crystal, space group, method, cell volume per atom [Å3/atom], expt.
Sr3Pt2Sn2, Pbcm, r2SCAN, 27.6, -
C5H4N4O, P21/c, r²SCAN+rVV10, 9.4, "volume = 9.87 Å³/atom (123 K, diffraction)"
MgZn11Ga, C2/m, r2SCAN, 15.2, -
LaVN3, P1, r2SCAN, 14.4, -
Pd8Bi2As, C2/m, r2SCAN, 17.1, -
Rb2Mn3Br8, R-3m, r²SCAN+U+rVV10, 32.8, -
PaTeClO6, Imma, r2SCAN, 18.2, -
Ti2VO3(PO4), P1, r²SCAN+U, 11.9, -
La2BC2, I4/mmm, r2SCAN, 17.4, -
ScMoO4Cl, P4/nmm, r2SCAN, 17.8, -
K4ZrTe4, P4_2/nmc, r²SCAN+rVV10, 41.4, -
La2Pt4Ge3Bi, P-4m2, r2SCAN, 20.9, -
CaCe2PuN4, Imma, r2SCAN, 15.9, -
MnCu2Au6, C2/m, r2SCAN, 16.1, -
La2Pt4GaSb3, P-4m2, r2SCAN, 22.0, -
Y8GaSn2, C2/m, r2SCAN, 29.0, -